Simulation summary

rocksalt PbTe (Fm-3m)
functional: DFT-r2SCAN
atomic volume: 35 Å^3/atom
experiment: volume = 33.73 Å³/atom (diffraction)

alpha-LiFeO2-type LiInO<sub>2</sub>
functional: MACE-MPA-0 (machine-learned potential)
atomic volume: 11 Å^3/atom

HfPtGe2 (Pmn21)
functional: SevenNet-l3i5 (machine-learned potential)
atomic volume: 18 Å^3/atom

ZrCo<sub>6</sub>Ge<sub>6</sub> (P6/mmm)
functional: SevenNet-l3i5 (machine-learned potential)
atomic volume: 13 Å^3/atom
experiment: volume = 13.32 Å³/atom (diffraction)

B20 MnSi
functional: PET-OMat-S (machine-learned potential)
atomic volume: 12 Å^3/atom
experiment: volume = 11.82 Å³/atom (diffraction)

Pb4SnSeTe4 (R3m)
functional: PET-OMAD-S (machine-learned potential)
atomic volume: 32 Å^3/atom

Li<sub>2</sub>CrO<sub>3</sub> (Cc)
functional: DFT-PBE
atomic volume: 8 Å^3/atom

Mg<sub>5</sub>HgSTeSe<sub>4</sub> (Cm)
functional: MACE-MPA-0 (machine-learned potential)
atomic volume: 28 Å^3/atom

tetragonal TlS (I4/mcm)
functional: DFT-r2SCAN
atomic volume: 27 Å^3/atom
experiment: volume = 25.76 Å³/atom (diffraction)

Nb<sub>5</sub>VN<sub>6</sub> (P-6)
functional: MACE-MPA-0 (machine-learned potential)
atomic volume: 11 Å^3/atom

Sr2HfSnO6 (I4/m)
functional: DFT-PBEsol
atomic volume: 13 Å^3/atom

Cd<sub>2</sub>SeTe (P3m1)
functional: PET-OMat-S (machine-learned potential)
atomic volume: 33 Å^3/atom

TaV<sub>3</sub> (Fm-3m)
functional: DFT-PBEsol
atomic volume: 14 Å^3/atom

Sb<sub>4</sub>S<sub>3</sub>Te<sub>3</sub> (Cm)
functional: PET-OMat-S+D3(BJ) (machine-learned potential)
atomic volume: 28 Å^3/atom

Al<sub>2</sub>Ga<sub>2</sub>NAs<sub>3</sub> (C2)
functional: GFN1-xTB (tight binding)
atomic volume: 20 Å^3/atom

HfZrTiN<sub>3</sub> (C2)
functional: SevenNet-0 (machine-learned potential)
atomic volume: 11 Å^3/atom